First-principles data

## Ca1 O12 Sn2 Sr1 Ti4 [I4/mmm]
LDA results
remark: without LO-TO splitting
top optical phonon: 854 cm-1

## Cu3Au-type Cu3Pt
PBEsol results
remark: without LO-TO splitting
top optical phonon: 246 cm-1

## Sr2NbPbO6 [P4/mmm]
MACE-MPA-0 (machine-learned potential) results
remark: without LO-TO splitting
top optical phonon: 620 cm-1

## Cd2HgSeTe2 [I-4m2]
PBEsol results
remark: without LO-TO splitting
top optical phonon: 167 cm-1

## Si5 Sn3 [P3m1]
PET-MAD-S 1.6 (machine-learned potential) results
remark: without LO-TO splitting
top optical phonon: 456 cm-1

## S2 W1 [P63/mmc], uniaxial strain ∥ [11-20]: +3%, transverse dimensions constant
PBE+D3(BJ) results
remark: without LO-TO splitting
top optical phonon: 430 cm-1
experimental value: S2 W1 (P63/mmc): highest zone-centre phonon 438 cm⁻¹ (at 300 K, by infrared reflectance, on a pressed pellet)

## HfZrS3Se [P3m1], +2% uniaxial strain along [0001]
PBE+D3(BJ) results
remark: without LO-TO splitting
top optical phonon: 331 cm-1

## ZrPtS4, sheet, -1% uniaxial strain in its plane, at right angles to a shortest lattice vector
PBEsol results
remark: without LO-TO splitting
top optical phonon: 339 cm-1

## SnSi7 [P-43m], +1.5% uniaxial strain along [110], other dimensions held
PET-OMat-S (machine-learned potential) results
remark: without LO-TO splitting
top optical phonon: 470 cm-1

## C1 Sn1 [Pnnm]
PBEsol results
remark: without LO-TO splitting
top optical phonon: 969 cm-1

## Co1 Li1 O1 Se1 [R3m]
PBE+U results
remark: without LO-TO splitting
top optical phonon: 427 cm-1

## In1 S1, isolated sheet
rev-vdW-DF2 results
remark: without LO-TO splitting
top optical phonon: 284 cm-1

## zinc-blende NbN [F-43m]
PBE results
remark: without LO-TO splitting
top optical phonon: 422 cm-1

## Cl1 Cs1 I2 Sn1 [Pmmm]
PET-OMAD-S (machine-learned potential) results
remark: without LO-TO splitting
top optical phonon: 116 cm-1

## anatase TiO2
PET-OMAD-S (machine-learned potential) results
remark: without LO-TO splitting
top optical phonon: 614 cm-1
experimental value: highest zone-centre phonon 639 cm⁻¹ (anatase, powder, Raman)

## Ge1 Sc1 Si1 W1 [Pmc21]
SevenNet-l3i5 (machine-learned potential) results
remark: doubtful: it relaxed to a cell whose proportions differ from the given one's by over 8%; without LO-TO splitting
top optical phonon: 388 cm-1

## GeS, sheet
PBEsol results
remark: without LO-TO splitting
top optical phonon: 330 cm-1

## Ti2Mo2CN [Cmmm]
MACE-MPA-0 (machine-learned potential) results
remark: without LO-TO splitting
top optical phonon: 585 cm-1

## In1 Na1 [Pmmn]
PBEsol results
remark: without LO-TO splitting
top optical phonon: 192 cm-1

## WMo [Cmmm], -4.5% biaxial strain in the (001) plane
EAM (force field) results
remark: without LO-TO splitting
top optical phonon: 268 cm-1

## B1 In1 N2 [P-6m2]
LDA results
remark: without LO-TO splitting
top optical phonon: 950 cm-1

## Hf1 N3 Ti1 W1 [P3m1]
PET-MAD-S 1.6 (machine-learned potential) results
remark: doubtful: it relaxed to a cell whose proportions differ from the given one's by over 8%; without LO-TO splitting
top optical phonon: 580 cm-1

## SnSi2O6 [C222]
PBEsol results
remark: without LO-TO splitting
top optical phonon: 1165 cm-1

## C1 O1 Ti1 Zn1 [R3m]
PBE results
remark: without LO-TO splitting
top optical phonon: 733 cm-1

## Al1 O3 Sc1 [Cm]
MACE-MPA-0 (machine-learned potential) results
remark: without LO-TO splitting
top optical phonon: 709 cm-1

## Se1 Te2 Zn3 [I-4m2]
LDA results
remark: without LO-TO splitting
top optical phonon: 212 cm-1

## 2H delafossite CuGaO2, +0.8% (0001) biaxial strain
MACE-MPA-0+D3(BJ) (machine-learned potential) results
remark: without LO-TO splitting
top optical phonon: 683 cm-1
experimental value: unstrained CuGaO2 (rhombohedral delafossite, R-3m): highest zone-centre phonon 729 cm⁻¹ (Raman spectroscopy)

## Cd4 Ge1 N8 Si2 Sn1 [P1]
PET-OMAD-S (machine-learned potential) results
remark: without LO-TO splitting
top optical phonon: 848 cm-1

## Ti2MnFe [P4/mmm], +0.75% biaxial strain in the (001) plane
CHGNet 0.3.0 (machine-learned potential) results
remark: without LO-TO splitting
top optical phonon: 273 cm-1

## Mo1 Nb1 [Cmmm], +3% (100) biaxial strain
PBEsol results
remark: without LO-TO splitting
top optical phonon: 226 cm-1

## As1 Cl1 Ti1 [P3m1], +1% (0001) biaxial strain, out-of-plane dimension fixed
PBE+D3(BJ) results
remark: without LO-TO splitting
top optical phonon: 317 cm-1

## Ba2 S1 Se1 [P4/mmm], +3.6% (001) biaxial strain
MACE-MPA-0+D3(BJ) (machine-learned potential) results
remark: without LO-TO splitting
top optical phonon: 162 cm-1